HSE06 predicts that CoGaOsZr (space group F-43m) (remark: doubtful) has a computed smallest direct gap of 0.595 eV. HSE06@PBE predicts that AlH3 (space group R-3c) (under 10 GPa pressure) has a computed smallest direct gap of 4.605 eV. In experiments on AlH3 (R-3c) at ambient pressure, the optical gap is 3.72 eV (powder, UV-vis diffuse reflectance absorption edge).